Calculated properties

r²SCAN+rVV10 gives Cd4Pd [I4/m, No. 87] a ⟨γ⟩_Wulff of 0.92 J m-2, a flatness of the equilibrium crystal shape of 1, an equilibrium crystal shape (ECS) elongation of 1.02, a particle sphericity from the Wulff construction of 0.92 and a formation energy of a 5 nm nanoparticle of -0.068 eV atom⁻¹.
the study of doping limits (r²SCAN+rVV10, against HSE06's band edges) predicts that La2HfTe4Se [Pnma] has an E_pin(p-type) − E_VBM of -0.19 eV and an n-type Fermi-level limit below E_C of -0.19 eV.
r2SCAN meta-GGA predicts that Ta12HgGa3SnC8 [P3m1] has a magnetization M of 0.0 μB per atom.
r2SCAN meta-GGA predicts that Pd6Ac2Si [P-3m1, No. 164] has a modulus of rigidity (G) of 31 GPa and an E-modulus of 86 GPa.
HSEsol predicts that SnBe7CdCu16Si7Te32 [Cm, No. 8] has a calculated band gap E_g of 0.8 eV.
r2SCAN meta-GGA predicts that PbO [Ibam] has an E_f of -1.2 eV atom⁻¹. Experimentally, PbO (phase not stated) has a formation enthalpy of -217.86 kJ/mol (298 K).
optB86b-vdW predicts that Lu3O3(OH)Se [R-3m] has a ρ of 8.88 g/cm^3 and a decomposition energy (negative if stable) of 27 meV per atom.
r2SCAN meta-GGA predicts that SrPbIn2Ge8N14 [P-4] has an E_f of -0.2 eV atom⁻¹.
r2SCAN meta-GGA gives NaLi4H5 [R-3m] a modulus of rigidity (G) of 35 GPa and an E-modulus of 78 GPa.
r²SCAN+rVV10 gives RhLa5Te4 [C2/m, No. 12] (remark: the magnetic order is undecided) a magnetization M of 0.0 μB per atom.
r²SCAN+rVV10 gives SnIn4Pt3 [R-3m, No. 166] a ρ of 11.63 g/cm^3, a decomposition energy (negative if stable) of 60 meV per atom, a cohesive energy per atom of 4.55 eV atom⁻¹ and a DOS at E_F of 0.32 per eV per atom.
r2SCAN meta-GGA predicts that an Al2PtLi2(0001) slab [R-3m, No. 166] has a WF of 2.6 eV.
r2SCAN meta-GGA predicts that Zr5Ge2Bi2 [Cmce] has a ρ of 8.49 g/cm^3, a decomposition energy (negative if stable) of -5 meV per atom, a cohesive energy per atom of 5.25 eV atom⁻¹ and a DOS at E_F of 0.61 per eV per atom.
r2SCAN meta-GGA gives KVO4H2 [P2_1, No. 4] an energy of the self-trapped electron level below the conduction band edge of 3.52 eV, a stabilization energy due to electron self-trapping of 1.59 eV and a depth of the self-trapped electron level on V of 3.52 eV.
r2SCAN meta-GGA gives Ba2Cu3Ag14 [R-3m] a ρ of 8.91 g/cm^3, a decomposition energy (negative if stable) of 34 meV per atom, a cohesive energy per atom of 3.02 eV atom⁻¹ and a DOS at E_F of 0.23 per eV per atom.
r2SCAN meta-GGA predicts that a Mn7Si2B6(001) slab [Pmmn, No. 59] has a surface energy γ of 1.9 J m-2.
r²SCAN+rVV10 gives Ge12O3N14 [Cm, No. 8] a ρ of 4.75 g/cm^3, a decomposition energy (negative if stable) of 41 meV per atom and a cohesive energy per atom of 4.74 eV atom⁻¹.
r2SCAN meta-GGA predicts that Al8Ag71Ir [P4/m, No. 83] has a volume per atom of 17 Å³/atom.
DFT-LDA gives Pt3Ru [R-3m, No. 166] an E_f of 0.0 eV atom⁻¹.
HSE06 hybrid DFT gives LuUO4 [I41/amd] a calculated band gap E_g of 2.6 eV.
r²SCAN+D4 gives CuBi2Sb2 [R-3m] a magnetization M of 0.0 μB per atom.
r²SCAN+U+rVV10 gives Ni6Ta2Mo2O17 [R32] a volume per atom of 12 Å³/atom.
r²SCAN+rVV10 gives TiTe2 [P-3c1] a sliding barrier ΔE_slide of 0.41 meV Å⁻² and an interlayer sliding barrier (at the harder gap if there are two) of 0.41 meV Å⁻².
HSE06 hybrid DFT gives K3VO4 [Pnma] a calculated band gap E_g of 5.7 eV.
r²SCAN+D4 gives CrGa2Te3 [R3m, No. 160] an E_f of -0.3 eV atom⁻¹.
r2SCAN meta-GGA gives Sr11Ge4N6 [P4/nbm] a volume per atom of 24 Å³/atom. Experimentally, it has a volume of 23.56 Å³/atom (173 K, diffraction).
r2SCAN meta-GGA predicts that NbNaN2 [P2_1/c, No. 14] has a modulus of rigidity (G) of 74 GPa and an E-modulus of 168 GPa.
r2SCAN meta-GGA gives the (001) surface of Mo5OsGaSi [P4mm] (remark: on the Si side of (001), nearest to Si) a H2O dissociation barrier relative to the adsorbed molecule at the r2SCAN level of 0.03 eV and a transition-state energy E_TS for dissociative adsorption of H2O (r²SCAN) of -0.81 eV.
HSE06 hybrid DFT predicts that CaZrO3 [R3c] has a volume per atom of 13 Å³/atom. In the lab, CaZrO3 (Pm-3m) shows a volume of 12.99 Å³/atom (diffraction).
r2SCAN meta-GGA predicts that RuBa4O5 [Immm, No. 71] has an E_f of -2.4 eV atom⁻¹.
r2SCAN meta-GGA predicts that SnGa2Sc4ZnS12 [P2_1, No. 4] has a modulus of rigidity (G) of 19 GPa and an E-modulus of 48 GPa.
r²SCAN+U predicts that Mo2Ba3O9 [P6_3/mmc, No. 194] has an E_f of -2.7 eV atom⁻¹.